Simulation summary

crystal & symmetry & observed & method & bulk modulus B$_{0}$ [GPa] \\
\hline
Y4Co4InGa & C2 & - & DFT-PBEsol & 99 \\
ordered Hf$_{0.25}$Ti$_{0.75}$S$_{2}$ & #166 & - & MACE-MPA-0 (machine-learned potential) & 48 \\
Au$_{3}$In$_{2}$Sb & #63 & - & PET-OMat-S (machine-learned potential) & 64 \\
tungsten tetraboride (WB$_{4}$) & #71 & WB4 (hexagonal hP10, P63/mmc): bulk modulus 262.5 GPa (single crystal, 295 K, single-crystal X-ray diffraction under pressure to 54 GPa) & MACE-MPA-0 (machine-learned potential) & 263 \\
SrInAlS$_{4}$ & #125 & - & PET-OMat-S (machine-learned potential) & 32 \\
K2PtI3Br & Amm2 & - & MACE-MPA-0+D3(BJ) (machine-learned potential) & 12 \\
Sc$_{5}$Ag$_{4}$Zn & #123 & - & PET-OMAD-S (machine-learned potential) & 83 \\
scheelite-type calcium molybdenum oxide & - & bulk modulus 81.5 GPa (scheelite, 298 K, isothermal, K' fixed at 4, high-pressure X-ray diffraction) & PET-OMat-S (machine-learned potential) & 73 \\
CsRb2Ag3Sb2 & R-3m & - & PET-MAD-S 1.6 (machine-learned potential) & 18 \\
BaY$_{4}$In$_{5}$ & #123 & - & DFT-PBEsol & 53 \\
Sc2VAsO8 & I-4m2 & - & DFT-HSE06 & 161 \\
Y$_{2}$ZrCo$_{2}$ & #71 & - & PET-OMat-S (machine-learned potential) & 86 \\
Cu$_{3}$AuAg$_{2}$Zn$_{8}$ & #6 & - & PET-OMat-S (machine-learned potential) & 78 \\
LaScHfPt$_{2}$ & #119 & - & PET-OMat-S (machine-learned potential) & 103 \\
IrRu3O8 & Immm & - & DFT-PBEsol & 290 \\
Cu$_{2}$Ag$_{2}$Al$_{3}$ & #1 & - & DFT-r2SCAN & 114 \\
LiAlS2 & I-42d & - & DFT-PBEsol & 48 \\
Sc$_{6}$Bi$_{2}$SbSe$_{3}$ & #12 & - & PET-MAD-S 1.6 (machine-learned potential) & 65 \\
Hf$_{2}$VSi$_{2}$Ge & #65 & - & DFT-PBEsol & 139 \\
AlSiS$_{3}$ & #162 & - & DFT-PBEsol & 70 \\
WMoSe2Te2 & Cm & - & rVV10 & 43 \\
Nb$_{2}$Fe & #139 & - & DFT-PBEsol & 200 \\
HfZrSn & Pnma & - & MACE-MPA-0 (machine-learned potential) & 105 \\
TlPbBr3 & Cmcm & - & DFT-PBEsol & 23 \\